Computed values

Lu₂AlGaO₆ in #146 by r2SCAN meta-GGA -> formation energy -3.2 eV per atom
Ta₂O₅ in #59 by r²SCAN+rVV10 (remark: doubtful: it includes the strain energy of another functional's geometry) -> formation energy -3.1 eV per atom [experiment: Ta2O5 (phase not stated): formation enthalpy -2100 kJ/mol (298 K)]
W₃Au in #225 by DFT (PBE) -> formation energy 0.5 eV per atom
Sc₂O₃ in #167 by DFT-LDA (remark: doubtful: it includes the strain energy of another functional's geometry) -> formation energy -3.9 eV per atom [experiment: Sc2O3 (Ia-3): formation enthalpy -3.949 eV/atom]
GaAlN₂ in #156 by PBE+D3 (remark: doubtful: it includes the strain energy of another functional's geometry) -> formation energy -1.0 eV per atom
TaSnTe4 in P2/m, sheet, 1 layer by PET-OMAD-S (machine-learned potential) (remark: doubtful: it includes the strain energy of another functional's geometry) -> formation energy -0.2 eV per atom
V₂O₂ClBr in #25 by PBE+D3(BJ) -> formation energy -1.8 eV per atom
CdBiS₂Cl in #62 by DFT (PBEsol) -> formation energy -0.7 eV per atom
Ru2Ni2Cu in C2/m by DFT (PBE) (remark: doubtful: it includes the strain energy of another functional's geometry) -> formation energy 0.2 eV per atom
Li₄Zn₂SiGeO₈ in #6 by SevenNet-0 (machine-learned potential) -> formation energy -2.1 eV per atom
Hf₅ZrC₂N₄ in #65 by PET-MAD-S 1.6 (machine-learned potential) -> formation energy -1.7 eV per atom
Ti₂GaAl in #47 by DFT-LDA (remark: doubtful: it includes the strain energy of another functional's geometry) -> formation energy -0.5 eV per atom
Sc₄AlInN₆ in #12 by PET-OMAD-S+D3(BJ) (machine-learned potential) -> formation energy -1.7 eV per atom
PdNi3Si4 in Pm by MACE-MPA-0 (machine-learned potential) -> formation energy -0.5 eV per atom
Ga₃P₂N in #36 by r²SCAN+rVV10 (remark: doubtful: it includes the strain energy of another functional's geometry) -> formation energy -0.5 eV per atom
AgAlTe₂ in #122 by PBEsol+D3(BJ) (remark: doubtful: it includes the strain energy of another functional's geometry) -> formation energy -0.2 eV per atom
Bi₄S₄I₃Cl in #6 by SevenNet-0+D3(BJ) (machine-learned potential) -> formation energy -0.7 eV per atom
GeSiO₄ in #20 by RPBE (remark: doubtful: it includes the strain energy of another functional's geometry) -> formation energy -1.9 eV per atom
1T-PtSe₂ in #164, ultrathin sheet, thickness 1 layer by DFT-LDA (remark: doubtful: it includes the strain energy of another functional's geometry) -> formation energy -0.2 eV per atom
Zn₄SeS₂Te in #38 by optB88-vdW -> formation energy -0.7 eV per atom
In₂GaP₂As in #44 by PET-OMAD-S+D3(BJ) (machine-learned potential) -> formation energy -0.2 eV per atom
alpha-Si₃N₄ by DFT-LDA (remark: doubtful: it includes the strain energy of another functional's geometry) -> formation energy -1.6 eV per atom [experiment: formation enthalpy -828.9 kJ/mol, or -1.227 eV/atom (α)]
PtCu₃ in #10 by MACE-MPA-0 (machine-learned potential) -> formation energy -0.1 eV per atom [experiment: PtCu3 (Pm-3m): formation enthalpy -43.2 kJ/mol, or -0.112 eV per atom]
In₃Ga₂P₂As₃ in #160 by PET-OMat-S (machine-learned potential) -> formation energy -0.2 eV per atom
Pb₂Si₂Ge₃C in #42 by DFT (PBEsol) -> formation energy 0.4 eV per atom
In₈Se₅S₃ in #8, ultrathin sheet, thickness 1 layer by PET-OMAD-S+D3(BJ) (machine-learned potential) -> formation energy -0.4 eV per atom
InAl₂P₂As in #156 by DFT-LDA -> formation energy -0.4 eV per atom
SnGeSiN₄ in #6 by DFT (PBE) (remark: doubtful: it includes the strain energy of another functional's geometry) -> formation energy -0.1 eV per atom
MgZnCl4 in Pc by LAK (remark: doubtful: it includes the strain energy of another functional's geometry) -> formation energy -1.8 eV per atom
HfNbV2O8 in Pmmm by r2SCAN meta-GGA (remark: doubtful: it includes the strain energy of another functional's geometry) -> formation energy -2.9 eV per atom
rhombohedral In₂O₃ by PBEsol+D3(BJ) -> formation energy -1.8 eV per atom [experiment: formation enthalpy -925.92 kJ/mol, or -1.9193 eV/atom (α, 298 K)]
galena (PbS) in #225 by PET-OMAD-S (machine-learned potential) -> formation energy -0.6 eV per atom [experiment: formation enthalpy -98.3 kJ/mol (galena, 298.15 K)]